Q: What does DFT (r2SCAN) give for SrLaAu<sub>4</sub> in No. 65?
A: The unit cell dimension a is 4.740 Å, the cell length c is 7.650 Å, the theoretical density is 11.21 g/cm^3, the average nearest-neighbor distance is 2.947 Å and the mean bond length at the Sr site for 14-fold coordination is 3.481 Å.

Task: estimate the WC result for La<sub>2</sub>PtAl<sub>3</sub> in No. 166 (under 2 GPa).
Answer: electronic DOS in a window of about ±0.2 eV centered on the Fermi energy 0.544 states/eV per atom

Task: estimate the DFT-PBEsol result for In<sub>4</sub>N<sub>2</sub>PSb in No. 156.
Answer: softest optical mode frequency at q = 0 (negative if unstable) 22.75 cm⁻¹

Task: estimate the DFT (LDA) result for Sb<sub>2</sub>Se<sub>2</sub>Te in No. 166.
Answer: enthalpy of formation -0.18 eV/atom

Q: What does DFT-PBEsol give for BaZnS<sub>2</sub>O<sub>8</sub> in No. 148?
A: The softest optical mode frequency at q = 0 (negative if unstable) is 87.84 cm⁻¹, the ⟨ε<sub>∞</sub>⟩ is 3.039, the direction-averaged n(0) is 1.743 and the optical birefringence (extraordinary minus ordinary) is -0.028.

Q: What does hybrid DFT (HSE06) give for Nb<sub>4</sub>Co<sub>5</sub>Ir<sub>3</sub> in No. 10?
A: The electronic DOS in a window of about ±0.4 eV centered on the Fermi energy is 0.585 states/eV per atom, the DOS spin polarization near E<sub>F</sub> is -3.05 % and the max. atomic spin moment m<sub>s</sub> is 2.147 Bohr magnetons.

Task: estimate the PET-OMAD-S (machine-learned potential) result for Ba<sub>4</sub>Zn in No. 87.
Answer: softest optical mode frequency at q = 0 (negative if unstable) 39.00 cm⁻¹

Q: What does PBEsol+DMFT give for Ta<sub>2</sub>Ti<sub>2</sub>CN<sub>3</sub> in No. 156 (in the Ta<sub>2</sub>W<sub>2</sub>CN<sub>3</sub> lattice)?
A: The largest lasting magnetic moment of any d shell in the paramagnetic regime is 0.249 Bohr magnetons, the maximum short-time (τ = 0) d-shell moment is 1.444 Bohr magnetons and the m*/m<sub>band</sub> is 1.218.

Q: What does optB86b-vdW give for HgMn<sub>4</sub>S<sub>2</sub>Te<sub>3</sub> in No. 160 (in the HgZn<sub>4</sub>S<sub>2</sub>Te<sub>3</sub> lattice)?
A: The magnetization M is 1.89 μB per atom.

Q: What does r2SCAN+SOC give for LaZrPd<sub>2</sub> in No. 123?
A: The calculated band-gap energy is 0.00 eV.

Task: estimate the r2SCAN+SOC result for Ir<sub>3</sub>CuAl<sub>4</sub> in No. 123.
Answer: enthalpy of formation -0.81 eV/atom

Task: estimate the r2SCAN+D3(BJ)-ATM result for RbBa<sub>2</sub>TaO<sub>5</sub> in No. 71 (remark: doubtful).
Answer: hole effective mass (harmonic mean over directions) 3.412 m0

Q: What does DFT (r2SCAN) give for Mg3ZnS4 in I-42m (on the lattice of Mg3ZnSe4)?
A: The average nearest-neighbor distance is 2.507 Å and the mean S-site bond distance (CN = 4) is 2.546 Å.

Q: What does DFT (r2SCAN) give for AlNbO4 in Cmmm?
A: The m<sub>e</sub>* is 0.92 m0.

Task: estimate the PET-OMat-S (machine-learned potential) result for In<sub>2</sub>AlAs<sub>2</sub>Sb in No. 44.
Answer: average volume per atom 29.7 Å^3/atom

Task: estimate the WC result for TaPd<sub>2</sub>Zn in No. 123.
Answer: calculated band-gap energy 0.00 eV

Task: estimate the DFT-PBEsol result for Sc<sub>2</sub>N in No. 166.
Answer: softest optical mode frequency at q = 0 (negative if unstable) 219.5 cm⁻¹, phonon-limited in-plane resistivity ρ<sub>ab</sub> at room temperature 17.60 μΩ cm, phonon-limited resistivity along the c axis at room temperature 77.70 μΩ cm, total EPC strength λ 0.309 and electron mean free path at room temperature 5.856 nm

Task: estimate the PET-MAD-S 1.6 (machine-learned potential) result for Ni2AuCd in P4/mmm (-0.5% uniaxial strain along [100]) (remark: without LO-TO splitting).
Answer: highest phonon wavenumber at q = 0 (without LO–TO splitting) 225 cm⁻¹

Q: What does DFT (LDA) give for Si (silicon) in No. 189?
A: The calculated band-gap energy is 0.00 eV.
In experiments on Si (α), the band gap is 1.1 eV.

Q: What does DFT-PBEsol give for Cd<sub>2</sub>Mg<sub>2</sub>SSe<sub>3</sub> in No. 38?
A: The average volume per atom is 26.2 Å^3/atom.

Q: What does hybrid DFT (HSE06) give for RbBaSrTlI<sub>6</sub> in No. 146?
A: The average volume per atom is 52.3 Å^3/atom.

Task: estimate the PET-OMAD-S (machine-learned potential) result for Hf<sub>3</sub>Zr in No. 25.
Answer: G<sub>VRH</sub> 42.00 GPa, aggregate Young's modulus Y (VRH) 109.8 GPa, Poisson's ratio (Voigt–Reuss–Hill average) 0.307, aggregate compressional wave velocity V<sub>P</sub> 3.562 km/s, aggregate shear-wave velocity V<sub>S</sub> 1.880 km/s and θ<sub>D</sub> from elastic constants 223.7 K

Q: What does r2SCAN+D3(BJ) give for As (arsenic) in No. 164?
A: The electronic DOS in a window of about ±0.4 eV centered on the Fermi energy is 0.120 states/eV per atom and the maximum zone-centre vibrational frequency of the computational cell is 306.7 cm⁻¹.

Q: What does DFT-PBEsol give for BaCuAgGeS<sub>3</sub>Se in No. 1?
A: The average volume per atom is 23.1 Å^3/atom.

Q: What does hybrid DFT (HSE06) give for CuNi<sub>2</sub>Sn in No. 123 (remark: doubtful: the cell and its end members may not have kept one structure)?
A: The formation energy referenced to the Pm-3m phases of Ni<sub>3</sub>Sn and Cu<sub>3</sub>Sn is -27.50 meV/atom.

Task: estimate the DFT (r2SCAN) result for HfLi<sub>3</sub>CuZn in No. 160.
Answer: enthalpy of formation 0.10 eV/atom

Task: estimate the hybrid DFT (HSE06) result for SnZnSeTe in Pm.
Answer: bulk modulus 18 GPa

Task: estimate the r2SCAN+rVV10 result for TaZnAl<sub>2</sub> in No. 123.
Answer: electronic DOS in a window of about ±0.2 eV centered on the Fermi energy 0.378 states/eV per atom and mean carrier speed at the Fermi energy 6.876 10⁵ m/s

Q: What does revM06 give for zinc-blende cadmium selenide?
A: The average volume per atom is 28.9 Å^3/atom.
In the lab, CdSe (P63mc) shows a volume of 28.05 Å³/atom (diffraction).

Task: estimate the DFT (r2SCAN) result for NbSi<sub>2</sub>C<sub>3</sub> in No. 156.
Answer: ρ<sub>0λ</sub> along c 18.19 10⁻¹⁶ Ω m²

Task: estimate the DFT-PBEsol result for NiPt<sub>5</sub>Rh<sub>2</sub> in No. 139.
Answer: electronic DOS in a window of about ±0.4 eV centered on the Fermi energy 1.483 states/eV per atom, DOS spin polarization near E<sub>F</sub> -15.35 %, maximum zone-centre vibrational frequency of the computational cell 237.2 cm⁻¹, max. atomic spin moment m<sub>s</sub> 0.902 Bohr magnetons and formation energy referenced to the Pm-3m phases of Ni<sub>3</sub>Rh and Pt<sub>3</sub>Rh -19.27 meV/atom

Task: estimate the DFT (r2SCAN) result for Be<sub>2</sub>PbS<sub>3</sub> in No. 164.
Answer: electronic DOS in a window of about ±0.2 eV centered on the Fermi energy 0.067 states/eV per atom